DFT results

compound	space group	system	experiment	theory	remark	result
delta-WN	P-6m2, no. 187	arsenic at the nitrogen position, substitution level 1/18	-	r2SCAN+rVV10	-	density of states within about 0.4 eV of the Fermi level 0.465 states/eV per atom
Ag3Ni5	Fmmm, no. 69	-	-	r2SCAN	doubtful: it includes the strain energy of another functional's geometry	formation energy 0.30 eV per atom
ordered Rb4PtAs0.5P1.5	Cm, no. 8	-	-	MACE-MPA-0 (machine-learned potential)	-	volume 39.6 Å³ per atom
ordered Mg0.5Cd0.25Zn0.25Te	R3m, no. 160	neutral magnesium-on-cadmium antisite, 32 atoms per supercell, pure elements as reference	-	HSE06	-	formation energy -0.89 eV
Ru9MoNb2	P4/mmm, no. 123	neutral ruthenium-on-niobium antisite, 48 atoms per supercell, pure elements as reference	-	PET-OMAD-S (machine-learned potential)	-	formation energy 1.15 eV
Ag3Co4Ir(11-20) surface	P3m1, no. 156	6.7 Å thick film	-	r2SCAN	-	mean distance to the nearest neighbour 2.506 Å; distance between the film's outermost nuclei 6.033 Å; shortest distance between two atoms 2.277 Å
CsBr2	I4/mmm	(110) surface, 6.9 Å film	-	PBEsol	-	electron affinity 3.43 eV
K5AuCl4	C2/m	(110) surface, 12.6 Å film	-	HSE06	-	surface energy 0.29 J/m²
ZnPd2Sc3(110) surface	P4/mmm, no. 123	9.3 Å thick film	-	r2SCAN-L	-	work function 3.56 eV
Cr2FePt9	P4/mmm	neutral Pt-on-Fe antisite, 48-atom cell, from the pure elements	-	r2SCAN+rVV10	doubtful: it includes the strain energy of another functional's geometry	formation energy 1.31 eV
Sc3Se(001) surface	Cmcm, no. 63	12.7 Å thick film	-	vdW-DF3-opt2	-	work function 3.41 eV
2H-MoS2	P63/mmc	Cu substituting for Mo, 12.5% Cu	-	r2SCAN+D3(BJ)	doubtful	net spin moment of the cell 0.250 μB; largest spin moment on one atom 0.062 μB
Ga2Sr3As4	C2/c, no. 15	neutral vacant arsenic site (site 2 of 2), 36 atoms per supercell, pure elements as reference	-	r2SCAN	-	formation energy 2.66 eV
Co3Zn	P-6m2	neutral Co vacancy (next to 9 Co and 3 Zn), 36-atom cell, Zn-rich	-	SevenNet-l3i5 (machine-learned potential)	-	formation energy 1.27 eV
Al4PtRu(11-20) surface	R-3m, no. 166	8.3 Å thick film	-	BEEF-vdW	-	work function 4.67 eV
ordered In0.2Ga0.8P0.8Sb0.2	Imm2, no. 44	-	-	PBEsol	-	formation energy -0.27 eV per atom
ZnTe	C222, no. 21	-	ZnTe (zincblende, F-43m): refractive index 3.06 (single crystal, at 589 nm, 298 K)	LDA	-	onset of strong absorption (10 per μm) 2.134 eV; reflectance at 589 nm 44.00 %; refractive index at 589 nm 4.901; extinction coefficient at 589 nm 0.428; refractive index at 193 nm 1.047; extinction coefficient at 193 nm 2.290
LuVO4	P2/c	(001) surface, 10.1 Å film	bulk LuVO4 (I41/amd): band gap 3.87 eV (luminescence excitation spectra)	HISS	-	calculated band gap 4.51 eV
Cs2PbF2Cl2	I4/mmm	(100) surface, 7.3 Å film	-	N12-SX	-	calculated smallest direct gap 4.757 eV
Al3Ag5	-	slab cut parallel to the (100) plane, thickness ≈ 9 Å, indexed as {103} in the underlying tetragonal cell, Au substituted for the outermost Ag	-	r2SCAN	-	density of states within about 0.2 eV of the Fermi level 0.306 states/eV per atom
Co2TiSc	P4/mmm, no. 123	-	-	PET-OMat-S (machine-learned potential)	-	shear modulus (Hill average) 51.10 GPa; Young's modulus (Hill average) 135.5 GPa; elastic constant C11 189.5 GPa; elastic constant C12 89.47 GPa; elastic constant C13 105.3 GPa; elastic constant C33 188.7 GPa
Ir6TiMg5	-	slab cut parallel to the (001) plane, approximately 13 Å thick, {110} in cubic notation	-	HSE06	-	calculated band gap 0.00 eV
RhRu2Ta	P4/mmm, no. 123	neutral vacant tantalum site, 32-atom host supercell	-	BEEF-vdW	-	density of states within about 0.4 eV of the Fermi level 1.077 states/eV per atom
NbS2F2	P-1	neutral F vacancy (site 1 of 2), 30-atom cell, from the pure elements	-	HSE06+D3(BJ)	doubtful: it includes the strain energy of another functional's geometry	formation energy 4.80 eV
CoMn2O6	C2/m, no. 12	isolated sheet, layer count 2	-	HSE06+D3(BJ)	not the ground state	ionization energy 9.43 eV
Sn2Mn2Ba	I4/mmm, no. 139	neutral tin-on-manganese antisite, 25-atom host supercell	-	PBEsol	-	density of states within about 0.4 eV of the Fermi level 0.591 states/eV per atom; spin polarisation near the Fermi level -2.05 %; net spin moment of the cell 4.299 μB; largest spin moment on one atom 3.634 μB
BiSn4Ca2Sb3	Pm, no. 6	-	-	PBEsol	-	density 6.866 g/cm³; mean distance to the nearest neighbour 3.214 Å; mean distance from Bi to its 12 nearest neighbours 3.457 Å; mean distance from Sb to its 12 nearest neighbours 3.431 Å
SnCuPdCo	P3m1, no. 156	aluminum at the cobalt position, substitution level 1/9	-	HSE06	doubtful	substitution energy -2.50 eV
Sn3ZnTi12	Im-3m, no. 229	-	-	MACE-MPA-0 (machine-learned potential)	-	shear modulus (Hill average) 36.67 GPa; Young's modulus (Hill average) 98.90 GPa; highest zone-centre vibration of the computed cell 200.8 cm⁻¹; energy of mixing from Ti3Sn and Ti3Zn in the Pm-3m structure 4.062 meV/atom; Poisson's ratio (Hill average) 0.348
Al5Cr2V2	Immm, no. 71	-	-	r2SCAN	doubtful: the cell is unstable against strain in DFT	shear modulus (Hill average) 72.49 GPa; Young's modulus (Hill average) 174.8 GPa; Poisson's ratio (Hill average) 0.206; longitudinal speed of sound in a polycrystal 6.814 km/s; transverse speed of sound in a polycrystal 4.147 km/s; elastic Debye temperature 554.1 K
NbCo4Ag	F-43m	-	-	LDA	-	longitudinal speed of sound in a polycrystal 6.151 km/s; transverse speed of sound in a polycrystal 3.242 km/s; elastic Debye temperature 474.0 K
GaTiF6	R-3, no. 148	-	-	r2SCAN-L	-	density of states within about 0.4 eV of the Fermi level 0.370 states/eV per atom; spin polarisation near the Fermi level 99.93 %; largest spin moment on one atom 0.900 μB